Computed values

| Formula | Symmetry | Functional | Volume [Å³/atom] | experiment |
|---|---|---|---|---|
| Ca4 N4 Re1 | P-1, no. 2 | PBEsol | 15 | - |
| Nb1 Ti2 Zn1 | I4/mmm, no. 139 | r²SCAN+rVV10 | 16 | - |
| ferrous pyrophosphate | P-1, no. 2 | r²SCAN+U | 11 | volume = 11.12 Å³/atom (diffraction) |
| Ba1 In1 | Cmcm, no. 63 | r²SCAN+rVV10 | 35 | - |
| titanium orthosilicate | Cmmm, no. 65 | r2SCAN | 9 | - |
| Al3 La1 Pd2 | P6/mmm, no. 191 | r2SCAN | 19 | volume = 18.51 Å³/atom (diffraction) |
| rhombohedral antimony triselenide | - | r²SCAN+rVV10 | 27 | Sb2Se3 (Pnma): volume = 27.09 Å³/atom (diffraction) |
| B2 Co1 O6 Sr2 | C2/m, no. 12 | r2SCAN | 11 | - |
| F6 Sn1 Zr1 | P2/c, no. 13 | PBE0 | 15 | volume = 13.83 Å³/atom (295 K, diffraction) |
| C7 Y4 | P2_1/c, no. 14 | r2SCAN | 14 | - |
| Ga2 In1 Te3 | C2/m, no. 12 | r²SCAN+rVV10 | 32 | - |
| Ge1 N2 Zr4 | Cmcm, no. 63 | r2SCAN | 16 | - |
| F1 Na5 O16 Si4 Tm4 | I-4, no. 82 | r²SCAN+rVV10 | 12 | - |
| MgHgZn2S4 | I-42m | r²SCANh | 22 | - |
| O26 Si4 Sr3 Ta6 | P-62m, no. 189 | HSE06 | 14 | volume = 13.47 Å³/atom (diffraction) |
| CsTe4 | P21/c | r2SCAN | 43 | - |
| As2 S5 Tl4 | Cm, no. 8 | r²SCAN+rVV10 | 27 | - |
| In2GeTe4 | I-4 | r²SCAN+rVV10 | 36 | - |
| tetragonal zinc orthotitanate | - | r2SCAN | 11 | volume = 10.81 Å³/atom (diffraction) |
| Cd5TeS4 | I-4m2 | HSE06+D3 | 26 | - |
| B1 Pt2 | P6_3/mmc, no. 194 | r2SCAN | 13 | - |
| K3 Nd1 O6 Sb2 | P-3, no. 147 | r2SCAN | 20 | - |
| In1 Pt4 Sc3 | Pmma, no. 51 | r2SCAN | 18 | - |
| As1 Cu8 | I4/mmm, no. 139 | r²SCAN+rVV10 | 12 | - |